Calculated properties

Task: estimate the HSE06 hybrid DFT result for PbSc2Se4 [#62].
Answer: computed Eg^dir 2.20 eV and computed band gap with SOC 1.74 eV

Q: What does r²SCAN+rVV10 give for β-rubidium oxalate?
A: The self-trapped hole level depth is 3.16 eV and the energy gain upon hole self-trapping is 1.24 eV.

Q: What does G0W0 from r²SCAN, before the exciton give for tausonite (strontium titanate)?
A: The computed G₀W₀ quasiparticle gap (excitonic effects neglected) is 3.67 eV.

Q: What does HSE06 hybrid DFT give for Ba2SiTe4 [P21/m]?
A: The computed Eg^dir is 1.91 eV and the computed band gap with SOC is 1.67 eV.

Q: What does r2SCAN meta-GGA give for Fe5O16P4 [#2]?
A: The cell volume per atom is 12.1 Å3/atom.

Task: estimate the r²SCAN+rVV10 result for Cu3SbTe4 [#121].
Answer: crystal elongation from the Wulff construction 1.01, flatness of the crystal's equilibrium form 1, dominant facet family's share of the equilibrium crystal shape (ECS) area 41 %, weighted surface energy γ̄ (Wulff shape) 0.428 J m⁻², 5 nm particle formation energy 0.029 eV/atom and sphericity Ψ of the equilibrium particle shape 0.95

Q: What does r2SCAN meta-GGA give for the (110) facet of Al3NiRu2 [#65] (no spin)?
A: The E_surf is 2.67 J m⁻².

Q: What does r2SCAN meta-GGA give for the (21-30) facet of WC-type vanadium nitride?
A: The E_surf is 3.61 J m⁻².

Q: What does r2SCAN meta-GGA give for Al4Ge2NiY [#166]?
A: The cell volume per atom is 18.4 Å3/atom.

Task: estimate the r²SCAN+rVV10 result for Ba2BiSbO6 [R-3].
Answer: cell volume per atom 15.6 Å3/atom
Experimentally, it has a volume of 15.66 Å³/atom (diffraction).

Q: What does r2SCAN meta-GGA give for Mn3Os13 [Amm2]?
A: The shear modulus μ is 208 GPa and the Young's modulus is 514 GPa.

Q: What does r2SCAN meta-GGA give for the (211) facet of BaZn [#221]?
A: The work function φ is 2.26 eV.

Q: What does r2SCAN meta-GGA give for Al9H2Rh3Tm2 [#63] (no spin)?
A: The D_calc is 6.37 g cm⁻³ and the density of states at the Fermi level is 0.077 per eV per atom.

Task: estimate the r2SCAN meta-GGA result for the (110) facet of CdGa4Rh5 [#123].
Answer: work function φ 4.76 eV

Task: estimate the r²SCAN+D4 result for SeTaTi [#129].
Answer: shear modulus μ 44 GPa and Young's modulus 109 GPa

Task: estimate the r²SCAN+rVV10 result for Co2NbSe2 [#62].
Answer: maximum atomic magnetic moment μ_max 1.17 Bohr magnetons, μ_0M_s 0.00 T, Fermi-level spin polarization magnitude 0.00 % and energy advantage of parallel spin alignment over the best alternative arrangement -19 meV per magnetic atom

Q: What does r²SCAN+rVV10 give for La2Ir2Sn [P4/mbm]?
A: The D_calc is 11.07 g cm⁻³, the signed distance to the hull of all other phases (positive above) is 131 meV/atom, the cohesion energy is 6.15 eV/atom and the density of states at the Fermi level is 0.58 per eV per atom.

Q: What does r2SCAN meta-GGA give for the (01-1) facet of Ag2CdGa2S8Zn3 [#1]?
A: The E_surf is 0.37 J m⁻².

Q: What does r²SCAN+rVV10, against HSE06's band edges give for an interstitial hydrogen atom (H_i) in monoclinic germanium phosphide?
A: The deepest defect level measured from the nearest band edge is 0.33 eV, the depth of the donor charge transition level from the CBM is 0.33 eV, the acceptor ionisation energy (EA − EV) is 0.78 eV and the H⁺ interstitial formation energy at the valence band edge is 0.99 eV.

Task: estimate the HSE06 hybrid DFT result for CaCd3O4 [#65].
Answer: magnetic moment per atom 0.00 μ_B/atom

Task: estimate the an independent-particle absorption spectrum (r²SCAN, shifted to G0W0's gap) result for In2SiS3 [P-1] (gap: G0W0, wavelength: 589, thickness: 500).
Answer: computed offset of the absorption edge above Eg 0.29 eV, index of refraction n for 589 nm light 3.01 and birefringence at 589 nm 0.300

Task: estimate the r2SCAN meta-GGA result for the (103) surface of Tb3GaS2 [Immm].
Answer: work function φ 3.24 eV

Q: What does r²SCAN+rVV10 give for Cu2MnSiTe4 [#121]?
A: The E_form is -0.20 eV/atom.

Q: What does r2SCAN meta-GGA give for an interstitial hydrogen atom (H_i) in D8m pentavanadium trisilicide?
A: The E_bind (single H interstitial) is 0.15 eV, the relaxation volume Ω_rel of an interstitial hydrogen atom is 2.5 Å^3 and the ΔM_tot of the cell on adding one H atom is 0.00 Bohr magnetons.

Task: estimate the the study of a defect in HSE06 (with r²SCAN's lattice and size correction) result for an interstitial carbon atom (C_i) in AlCuSe4Zn2 [#121].
Answer: EC − ED (HSE06) 1.43 eV, acceptor transition level of the defect above the valence band maximum (HSE06) 1.56 eV and deepest defect energy level above the VBM or below the CBM, whichever is closer (DFT-HSE06) 0.83 eV

Q: What does HSE06 hybrid DFT give for Ca2N3P [#64]?
A: The computed Eg^dir is 3.93 eV, the D_calc is 3.39 g cm⁻³ and the signed distance to the hull of all other phases (positive above) is -220 meV/atom.

Q: What does r2SCAN meta-GGA give for the (11-23) facet of MoO6Y3 [#148]?
A: The IP is 3.39 eV.

Task: estimate the r2SCAN meta-GGA result for AlHf3N [#63].
Answer: E_form -1.07 eV/atom

Task: estimate the DFT (PBEsol) result for AuO2Tl [#166].
Answer: magnetic moment per atom 0.00 μ_B/atom

Task: estimate the r2SCAN meta-GGA result for FeGa2Pt5 [#65].
Answer: bulk modulus B 221 GPa

Q: What does HSE06 with spin-orbit coupling give for OSe3Te [#1]?
A: The HSE06 spin splitting at the conduction band minimum is 104 meV, the HSE06 linear spin-splitting constant α_CBM is 0.75 eV Å, the proportion of Rashba-type spin texture at the CB edge calculated with HSE06 is 68 %, the HSE06 single-axis weight of the spin polarisation at the bottom of the conduction band is 83 %, the overall uniaxial spin fraction at the conduction band minimum in HSE06 is 79 % and the valley splitting at the valence band maximum (HSE06) is 0.000 meV.

Task: estimate the r2SCAN meta-GGA result for hexagonal perovskite Ba3Ir2NiO9.
Answer: maximum atomic magnetic moment μ_max 1.73 Bohr magnetons, μ_0M_s 0.34 T, Fermi-level spin polarization magnitude 100 % and energy advantage of parallel spin alignment over the best alternative arrangement 17 meV per magnetic atom